Simulation summary

crystal  symmetry  case  method  result  expt.
intermetallic MnFe2Ni8  C2/m, #12  -  GGA-PBEsol  cell length a 12.59 Å; lattice parameter b 3.504 Å; cell parameter along the c axis 5.540 Å; mass per unit volume 8.964 g cm⁻³; ⟨dNN⟩ 2.446 Å; interaxial angle β in the conventional cell 105.4 degrees  -
scheelite-type CaMoO4  I4_1/a, #88  -  GGA-PBEsol  cell length a 5.210 Å; cell parameter along the c axis 11.31 Å; mass per unit volume 4.329 g cm⁻³; ⟨dNN⟩ 1.887 Å; distance from oxygen to the closest atom in its first coordination shell 1.780 Å; longest O bond length in the first coordination shell 1.780 Å  a = 5.23, c = 11.44 Å, density 4.256 g/cm³ (scheelite, 298 K, X-ray diffraction)
ordered Ba0.5Sr1.5Cd2Bi2S  Amm2, #38  -  r²SCAN  cell length a 7.219 Å; lattice parameter b 7.222 Å; cell parameter along the c axis 17.30 Å; mass per unit volume 6.443 g cm⁻³; ⟨dNN⟩ 2.886 Å; distance from strontium to the closest atom in its first coordination shell 2.845 Å  -
intermetallic RuNi12Ga3  P4/mmm, #123  -  r²SCAN  cell length a 3.560 Å; cell parameter along the c axis 14.12 Å; mass per unit volume 9.415 g cm⁻³; ⟨dNN⟩ 2.494 Å  -
C6H4S4  P21/c  at 3 GPa  r2SCAN+D3(BJ)  cell length a 13.09 Å; lattice parameter b 3.645 Å; cell parameter along the c axis 17.29 Å; mass per unit volume 2.063 g cm⁻³; ⟨dNN⟩ 1.303 Å; distance from sulfur to the closest atom in its first coordination shell 1.731 Å  -
scandium tungsten oxide (ScWO4)  Cmmm, #65  -  r²SCAN  cell length a 6.654 Å; lattice parameter b 6.939 Å; cell parameter along the c axis 3.009 Å; mass per unit volume 6.998 g cm⁻³; ⟨dNN⟩ 1.971 Å  -
zirconium sulfide (Zr5S4)  I4/m, #87  pressurized to 20 GPa  r²SCAN  cell length a 9.590 Å; cell parameter along the c axis 3.399 Å; mass per unit volume 6.208 g cm⁻³; ⟨dNN⟩ 2.570 Å; distance from sulfur to the closest atom in its first coordination shell 2.552 Å; longest S bond length in the first coordination shell 2.708 Å  -
B19 TiAu  Pmma, #51  -  GGA-PBEsol  cell length a 4.586 Å; lattice parameter b 2.889 Å; cell parameter along the c axis 4.902 Å; mass per unit volume 12.52 g cm⁻³; ⟨dNN⟩ 2.789 Å; distance from titanium to the closest atom in its first coordination shell 2.789 Å  a = 4.622, b = 2.914, c = 4.897 Å (orthorhombic Pmma, 5 K, neutron powder diffraction, on the paper's own axes)
intermetallic Ti5Pb  Cmmm, #65  -  r²SCAN  cell length a 4.098 Å; lattice parameter b 13.23 Å; cell parameter along the c axis 4.035 Å; mass per unit volume 6.778 g cm⁻³; ⟨dNN⟩ 2.854 Å; distance from titanium to the closest atom in its first coordination shell 2.843 Å  -
Ba2AcLaO4I2  Pm, #6  Amm2 configuration, 76% heteroatomic pairs  HSE  cell length a 6.209 Å; lattice parameter b 6.123 Å; cell parameter along the c axis 7.816 Å; mass per unit volume 5.834 g cm⁻³; ⟨dNN⟩ 2.677 Å  -
vanadium nickel silicide (VNi2Si3)  R3m, #160  -  r²SCAN  cell length a 3.765 Å; cell parameter along the c axis 19.33 Å; mass per unit volume 5.304 g cm⁻³; ⟨dNN⟩ 2.321 Å  -
iridium boride (Ir3B2)  Imma, #74  uniaxial [001] strain of -0.5%  r²SCAN  cell length a 2.844 Å; lattice parameter b 5.728 Å; cell parameter along the c axis 14.44 Å; mass per unit volume 16.89 g cm⁻³; ⟨dNN⟩ 2.113 Å; distance from iridium to the closest atom in its first coordination shell 2.065 Å  -
NbMo3Se6Te2  P3m1, #156  pressurized to 4 GPa  r2SCAN+D3(BJ)  cell length a 3.347 Å; cell parameter along the c axis 25.32 Å; mass per unit volume 7.502 g cm⁻³; ⟨dNN⟩ 2.561 Å; distance from niobium to the closest atom in its first coordination shell 2.546 Å; longest Nb bond length in the first coordination shell 2.751 Å  -
ScRhGa  Pnma  -  GGA-PBEsol  cell length a 6.568 Å; lattice parameter b 4.300 Å; cell parameter along the c axis 7.055 Å; mass per unit volume 7.253 g cm⁻³; ⟨dNN⟩ 2.578 Å  -
lead erbium niobium oxide (Pb2ErNbO6)  Fm-3m, #225  -  GGA-PBEsol  cell length a 8.301 Å; mass per unit volume 8.947 g cm⁻³; ⟨dNN⟩ 2.186 Å  -
cobalt tin fluoride (CoSnF6)  I4/m, #87  ferromagnetic order  GGA-PBEsol  cell length a 5.485 Å; cell parameter along the c axis 7.952 Å; mass per unit volume 4.049 g cm⁻³; ⟨dNN⟩ 1.984 Å  -
intermetallic MnPtCoSn  F-43m, #216  pressurized to 4 GPa  GGA-PBEsol  cell length a 6.133 Å; mass per unit volume 12.31 g cm⁻³; ⟨dNN⟩ 2.656 Å; average Co-site bond length (8 nearest neighbors) 2.656 Å  -
Ta  Fd-3m, #227  -  r²SCAN  cell length a 7.646 Å; mass per unit volume 16.13 g cm⁻³; ⟨dNN⟩ 2.859 Å  Ta (Im-3m): density 16600 kg/m³, or 16.6 g/cm³ (at STP)
magnesium aluminum selenide (Mg2Al2Se5)  P-3m1, #164  pressurized to 1 GPa  HSE06+D3  cell length a 3.839 Å; cell parameter along the c axis 15.87 Å; mass per unit volume 4.079 g cm⁻³; ⟨dNN⟩ 2.441 Å; distance from selenium to the closest atom in its first coordination shell 2.275 Å; longest Se bond length in the first coordination shell 2.717 Å  Mg2Al2Se5 (P-3m1) at ambient pressure: a = 3.88 Å
In2Ga5P5Sb2  R3m  at 1 GPa  r²SCAN  cell length a 4.066 Å; cell parameter along the c axis 69.88 Å; mass per unit volume 4.863 g cm⁻³; ⟨dNN⟩ 2.425 Å; distance from indium to the closest atom in its first coordination shell 2.515 Å; longest In bond length in the first coordination shell 2.806 Å  -
intermetallic Y2Hf2Ir3  R-3m, #166  -  r²SCAN  cell length a 4.586 Å; cell parameter along the c axis 24.05 Å; mass per unit volume 12.64 g cm⁻³; ⟨dNN⟩ 2.815 Å  -
Cu2VSeS3  Cm, #8  -  r2SCAN+D3(BJ)  cell length a 7.560 Å; lattice parameter b 7.702 Å; cell parameter along the c axis 5.010 Å; mass per unit volume 4.023 g cm⁻³; ⟨dNN⟩ 2.209 Å; interaxial angle β in the conventional cell 92.05 degrees  -
WTeO6  P6/mmm  -  r²SCAN  cell length a 7.317 Å; cell parameter along the c axis 7.566 Å; mass per unit volume 5.787 g cm⁻³; ⟨dNN⟩ 1.895 Å; distance from oxygen to the closest atom in its first coordination shell 1.884 Å; longest O bond length in the first coordination shell 1.920 Å  -
intermetallic PtNi9  P-6m2, #187  nonmagnetic calculation  GGA-PBEsol  cell length a 2.519 Å; cell parameter along the c axis 20.09 Å; mass per unit volume 10.88 g cm⁻³; ⟨dNN⟩ 2.447 Å  -
intermetallic Pd2Cu13  P-1, #2  +1.5% biaxial strain parallel to (001)  r²SCAN  cell length a 5.806 Å; lattice parameter b 5.856 Å; cell parameter along the c axis 6.285 Å; mass per unit volume 9.513 g cm⁻³; ⟨dNN⟩ 2.513 Å; distance from copper to the closest atom in its first coordination shell 2.499 Å  -
osmium rhenium oxide (OsReO6)  -  freestanding sheet  r²SCAN  cell length a 3.749 Å; lattice parameter b 3.783 Å; ⟨dNN⟩ 1.816 Å; vertical distance between the top and bottom atoms 6.188 Å; distance from rhenium to the closest atom in its first coordination shell 1.688 Å; longest Re bond length in the first coordination shell 2.176 Å  -
PdPtSi2S6  Cm, #8  -  r2SCAN+rVV10  cell length a 14.03 Å; lattice parameter b 3.418 Å; cell parameter along the c axis 9.136 Å; mass per unit volume 4.397 g cm⁻³; ⟨dNN⟩ 2.179 Å; interaxial angle β in the conventional cell 108.6 degrees  -
ordered Ba0.5Sr0.5ZrO3  Imm2, #44  -  r²SCAN  cell length a 5.893 Å; lattice parameter b 8.291 Å; cell parameter along the c axis 5.906 Å; mass per unit volume 5.794 g cm⁻³; ⟨dNN⟩ 2.205 Å  -
ordered Cd0.2Hg0.2Zn0.6Se  Imm2, #44  +1% biaxial strain parallel to (001)  r²SCAN  cell length a 4.164 Å; lattice parameter b 4.165 Å; cell parameter along the c axis 29.24 Å; mass per unit volume 5.921 g cm⁻³; ⟨dNN⟩ 2.510 Å; distance from cadmium to the closest atom in its first coordination shell 2.643 Å  -
ordered RhAl0.625Ga0.375  P1, #1  P1 configuration, 58% heteroatomic pairs  r²SCAN  cell length a 6.781 Å; lattice parameter b 6.787 Å; cell parameter along the c axis 6.791 Å; mass per unit volume 8.761 g cm⁻³; ⟨dNN⟩ 2.509 Å  -
MoSi4C5  R3m, #160  -1% biaxial strain parallel to (0001)  r²SCAN  cell length a 3.060 Å; cell parameter along the c axis 39.41 Å; mass per unit volume 4.182 g cm⁻³; ⟨dNN⟩ 1.886 Å; distance from silicon to the closest atom in its first coordination shell 1.869 Å; longest Si bond length in the first coordination shell 1.912 Å  -
barium tungsten nitride (BaWN3)  C2/m, #12  -  r²SCAN  cell length a 13.87 Å; lattice parameter b 3.904 Å; cell parameter along the c axis 6.498 Å; mass per unit volume 7.119 g cm⁻³; ⟨dNN⟩ 1.916 Å; interaxial angle β in the conventional cell 105.5 degrees  -